Calculated properties

r²SCAN+SOC predicts that S_As (site 2 of 3) in In₅PAs₃Sb in C2, monoclinic (substitution level 1/9) has a calculated energy separation between the highest filled and lowest empty states of 0.000 eV. PET-OMat-S (machine-learned potential) predicts that Bi_Zn (site 2 of 2) in wurtzite-derived WZn₃N₄ (substitution level 1/12) has an energy of substitution of 2.79 eV. GGA-PBEsol gives Bi_Te in TaK₃SeTe₃ in R3m, rhombohedral (substitution level 1/12) (remark: doubtful: the moment doesn't fit the electron count, so bands are partly filled on this k-mesh) a total magnetic moment per cell of 0.834 Bohr magnetons and a highest spin magnetic moment among all atomic sites of 0.214 Bohr magnetons. r2SCAN meta-GGA predicts that S_O in NiO in R3̄m, rhombohedral (substitution level 1/14) has a calculated maximum gap around the Fermi energy of 1.997 eV and a calculated energy separation between the highest filled and lowest empty states of 1.997 eV. Measurements on undoped NiO (R-3m) find a band gap of 4.0 eV (powder, O K-edge x-ray emission and absorption).